triclinic Ta3Nb5P8 (space group P1), neutral P-site vacancy (site 5 of 5), 32-site supercell, all Δμ = 0 relative to the elemental phases | LDA (remark: doubtful: it includes the strain energy of another functional's geometry) | formation energy E_f: 4.93 eV
hexagonal LaSiO3F (space group P-62m) | PBEsol | cell volume per atom: 13.5 Å³ per atom; vs lab value: LaSiO3F (P-62c): volume 13.15 Å³/atom (diffraction)
monoclinic SnGe2SiS8 (space group P2) | LAK (remark: doubtful: it includes the strain energy of another functional's geometry) | E_f: -0.55 eV/atom
WMo3 (space group P4/mmm), neutral W-on-Mo antisite (next to 4 Mo and 4 W), 32-atom cell | r2SCAN | average DOS within approximately ±0.4 eV of the Fermi level: 0.562 states/eV per atom
tetragonal K2HgGeSe4 (space group I-42m) | PET-OMat-S+D3(BJ) (machine-learned potential) (remark: without LO-TO splitting) | top zone-centre optical mode: 260 cm⁻¹
cubic VPt3 (space group Pm-3m), Pt-site Re, 1 of 24 replaced | PBEsol | average DOS within approximately ±0.4 eV of the Fermi level: 1.013 states/eV per atom | DOS spin polarization near E_F: 57.28 % | net spin magnetization integrated over the cell: 8.968 μ_B | largest local spin magnetic moment μ_spin: 1.400 μ_B
tetragonal Zr8Bi (space group I4/mmm), (001) facet, d_slab = 6.3 Å | HSE06 | theoretical E_g: 0.00 eV
monoclinic Y2GaTe (space group C2/c), Ga-site Al, 1 of 10 replaced | PET-OMat-S (machine-learned potential) | ΔE_sub: 0.43 eV
orthorhombic W2Mo4AlGa (space group Pmmm) | LAK (remark: doubtful: it includes the strain energy of another functional's geometry) | E_f: -0.14 eV/atom
α-Ga2O3 (space group R-3c), Ga-site Hf, with 25% hafnium | HSE06 (remark: doubtful: a hybrid seldom loses a moment, so this one has probably kept a false state from its start) | theoretical largest energy gap near the Fermi level: 3.274 eV | theoretical gap between the highest occupied and lowest unoccupied levels: 0.000 eV | net spin magnetization integrated over the cell: 0.111 μ_B | largest local spin magnetic moment μ_spin: 0.044 μ_B; vs lab value: undoped Ga2O3 (α, corundum, R-3c): band gap 5.1 eV
orthorhombic Mo3CoNi2Si3 (space group Imm2), (100) facet, d_slab = 5.5 Å | HSE06 | average DOS within approximately ±0.2 eV of the Fermi level: 0.561 states/eV per atom
ZrPd6Ga (space group P4/mmm), In substituting for Pd (next to 2 Ga, 8 Pd and 2 Zr), 1 in 24 | r2SCAN+SOC (remark: doubtful: it includes the strain energy of another functional's geometry) | ΔE_sub: -0.02 eV
Co2AlSi2 (space group P-3m1), Ag substituting for Co, 1 in 12 | LDA | average DOS within approximately ±0.4 eV of the Fermi level: 0.277 states/eV per atom
orthorhombic Zn6SSe5 (space group Pmm2), neutral O in an interstitial position, 24-site supercell, all Δμ = 0 relative to the elemental phases | HSE06 | formation energy E_f: 0.19 eV
LaTaO4 (space group Cmc21), Ba substituting for La, 1 in 4 | r2SCAN | lattice constant a: 3.964 Å | lattice parameter b: 14.68 Å | c-axis lattice parameter: 5.754 Å | average distance from the dopant site to its 9 nearest neighbors: 2.810 Å | relative change in volume per atom: 1.935 %
monoclinic Ti3C2N (space group C2/m), Ti-site Hf (site 2 of 2), 1 of 15 replaced | AM05 | average DOS within approximately ±0.4 eV of the Fermi level: 0.264 states/eV per atom